Calculated properties

1. orthorhombic Ge3Si3N8 (Imm2), +3% biaxial strain in the (001) plane: r²SCAN mean clamped-ion dielectric constant 5.671, long-wavelength refractive index n∞ averaged over polarisation directions 2.381
2. layered hexagonal AlN (P63/mmc): GGA-PBE mean clamped-ion dielectric constant 4.664 [measured: AlN (P63mc): electronic permittivity 4.6]
3. ScCu2InO4 (C2/m), +1% uniaxial strain along [001]: GGA-PBEsol (remark: doubtful) mean clamped-ion dielectric constant 5.707, long-wavelength refractive index n∞ averaged over polarisation directions 2.389
4. tetragonal Ti2N2O (I4/mmm): GGA-PBEsol (remark: doubtful) mean clamped-ion dielectric constant 9.716, long-wavelength refractive index n∞ averaged over polarisation directions 3.117
5. A-La2O3: GGA-PBE mean clamped-ion dielectric constant 4.792, long-wavelength refractive index n∞ averaged over polarisation directions 2.189, ne − no -0.018 [measured: electronic permittivity 4 (refractive index squared), refractive index 1.89 (at 2000 nm)]
6. rorisite (CaFCl) (P4/nmm), at 5 GPa: LDA mean clamped-ion dielectric constant 3.277, long-wavelength refractive index n∞ averaged over polarisation directions 1.810, ne − no -0.034 [measured: CaFCl (P4/nmm) at ambient pressure: refractive index 1.635 (at 589 nm, along c)]
7. zinc-blende AlP, at 6 GPa: RPBE+D3 mean clamped-ion dielectric constant 7.924, long-wavelength refractive index n∞ averaged over polarisation directions 2.815, ne − no 0.000 [measured: AlP (sphalerite, F-43m) at ambient pressure: electronic permittivity 7.5 (derived from refractive index measurements), refractive index 3.1 (298 K, far infrared, below TO phonon (static))]
8. cubic BAs: GGA-PBEsol mean clamped-ion dielectric constant 9.875, long-wavelength refractive index n∞ averaged over polarisation directions 3.143, ne − no 0.000 [measured: refractive index 3.04 (at 908 nm, Fabry-Perot interference)]